crystal, space group, functional, result, experiment
Heusler Rh₂CuSn, "Fm3̄m, No. 225", DFT (LDA), lattice constant a 6.075 Å, a = 6.146 Å (diffraction)
Gd3Ga5O12, Ia-3d, vdW-DF2, elastic constant C33 228 GPa; elastic constant C44 75.9 GPa; elastic constant C66 75.9 GPa, C44 90.4 GPa (garnet)